## Y2Au2In (P4/mbm), neutral In vacancy
r2SCAN meta-GGA results
vacancy-induced Δμ_tot: 0.00 μB

## trigonal I2In3SnTe3 (No. 156)
r2SCAN+rVV10 results
enthalpy of formation: -0.46 eV/atom

## ErBO3 (R-3c)
r2SCAN meta-GGA results
remark: 4f moments left out
magnetic moment: 0.00 Bohr magnetons per atom

## orthorhombic As4Cs4GeSi (No. 23)
r2SCAN meta-GGA results
modulus of rigidity: 7 GPa
Young's modulus of elasticity: 19 GPa

## cubic C4UZr3 (No. 214)
r2SCAN meta-GGA results
atomic volume: 13.7 A^3/atom

## monoclinic MgO3Zn2 (No. 9)
r2SCAN meta-GGA results
theoretical lowest direct bandgap: 2.14 eV
lab value: MgO3Zn2 (alloy, P63mc): band gap 3.99 eV (film, optical transmission)

## orthorhombic GeO3Tl2(100) surface (No. 36)
r2SCAN meta-GGA results
specific surface energy: 0.19 J/m^2

## tetragonal CuLiTe2Zn (No. 115), no spin
HSE06 hybrid DFT results
atomic volume: 24.3 A^3/atom